Simulation summary

Ga5PAs3Sb (R3m) | GFN1-xTB (tight binding) | lowest ω_opt(Γ) (< 0 if imaginary): 25.61 cm-1
In₄P₂AsSb (P-4m2, #115), +1.5% equibiaxial strain in (001), other strain components zero | GFN1-xTB (tight binding) | lowest ω_opt(Γ) (< 0 if imaginary): 13.18 cm-1
YSc₂InN₄ (I4/mmm, #139), +2.25% uniaxial deformation along [100] | optB88-vdW | lowest ω_opt(Γ) (< 0 if imaginary): -58.03 cm-1
gamma-Ge3N4 (Fd-3m) | PBEsol | lowest ω_opt(Γ) (< 0 if imaginary): 150.2 cm-1 | orientationally averaged electronic relative permittivity ε_r,∞: 6.861 | zero-frequency electronic refractive index (directional average): 2.619 | refractive index difference n_e − n_o: 0.000; vs expt.: refractive index = 2.4 (Brillouin scattering combined with laser ultrasonics)
wurtzite zinc sulfide (P6₃mc, #186) | CHGNet 0.3.0+D3(BJ) (machine-learned potential) | lowest ω_opt(Γ) (< 0 if imaginary): 85.35 cm-1
NaAuTe (P63/mmc) | PBE+D3(BJ) | lowest ω_opt(Γ) (< 0 if imaginary): -34.38 cm-1
In₄PAs₃ (Cm, #8) | PBEsol | lowest ω_opt(Γ) (< 0 if imaginary): 38.54 cm-1
Na₆CTe (P-6m2, #187) | MACE-MPA-0 (machine-learned potential) | lowest ω_opt(Γ) (< 0 if imaginary): -55.34 cm-1